- Al3CoTa2 (#166), +0.5% uniaxial strain along [11-20]: hybrid DFT (HSE06) (remark: without LO-TO splitting) highest Γ-point phonon frequency 546 cm^-1
- WNi4 (I4/m), +1.2% uniaxial strain along [110]: MS-PBEl D(E) averaged from about 0.2 eV below to about 0.2 eV above E_F 0.908 states/eV per atom
- Zr2Hf2O (#123): MACE-MPA-0 (machine-learned potential) formation energy -1.1 eV per atom
- palmierite-type Nb2Ba3O8 (#166), -1% biaxial strain in the (10-10) plane: DFT (r2SCAN) cell volume per atom 17 A^3/atom; vs experiment: unstrained Nb2Ba3O8 (R-3m): volume = 17.29 Å³/atom (diffraction)
- CsRb2Na3As2 (R-3m): SevenNet-l3i5 (machine-learned potential) cell volume per atom 40 A^3/atom
- IrNaK2H6 (#225), +1.6% biaxial strain in the (110) plane: TPSS calculated direct band gap 2.702 eV
- Zn2CuMo (#123): HISS D(E) averaged from about 0.2 eV below to about 0.2 eV above E_F 0.229 states/eV per atom, mean magnitude of the group velocity on the Fermi surface 9.388 10⁵ m/s
- AlAu5 (#123): PET-OMAD-S (machine-learned potential) formation energy -0.2 eV per atom
- VSnS3Se (P3m1): rVV10+SOC magnetization M 0.2 μ_B/atom
- In2AuSbTe2 (#119): hybrid DFT (HSE06) calculated VBM–CBM gap 0.0 eV
- ordered TiGa0.2Al0.8 (#123): PET-MAD-S 1.6 (machine-learned potential) K_0 113 GPa
- ordered Mg0.6Zn0.4 (#71): rev-vdW-DF2 D(E) averaged from about 0.4 eV below to about 0.4 eV above E_F 0.326 states/eV per atom
- Tl2AgKO2 (#8): DFT (PBEsol) lowest zone-center optical phonon frequency (negative if imaginary) 45.06 cm^-1
- FeMnSe2 (#115), on the lattice of MnFeS2: N12-SX (remark: doubtful) maximum spin magnetic moment on a single atom 3.674 μB
- ZrAg4Te3S (#8), on the lattice of Ag4TiTe3S: hybrid DFT (HSE06) average distance from each atom to its closest neighbor 2.605 Å, first-shell ⟨d⟩ at the Zr site 2.411 Å
- Ag2ZnSiS4 (I-42m): DFT (r2SCAN) lowest zone-center optical phonon frequency (negative if imaginary) 47.33 cm^-1, mean electronic dielectric constant ε_∞ 5.887, mean long-wavelength refractive index 2.426
- PbNa2GeTeSe3 (#8): r²SCAN+rVV10 calculated VBM–CBM gap 1.5 eV
- Zn3STe2 (#21): hybrid DFT (HSE06) cell volume per atom 23 A^3/atom
- IGZO (#160), -4.5% uniaxial strain along [11-20]: DFT (PBEsol) (remark: doubtful) ε_s 11
- ordered LaIn0.5Al0.5 (#123): DFT (PBEsol) lowest zone-center optical phonon frequency (negative if imaginary) 80.91 cm^-1
- Ag2RhO2F (P-3m1): hybrid DFT (HSE06) calculated VBM–CBM gap 1.0 eV
- AlGaIn2P3Sb (#8), +1% biaxial strain in the (001) plane: hybrid DFT (HSE06) lowest zone-center optical phonon frequency (negative if imaginary) 64.14 cm^-1
- MoNiAl2 (Fm-3m), +2% biaxial strain in the (001) plane: AM05 (remark: doubtful) strain energy E_s 6.959 meV per atom
- Zr4GaO2S (P-6m2): revTPSS cell volume per atom 15 A^3/atom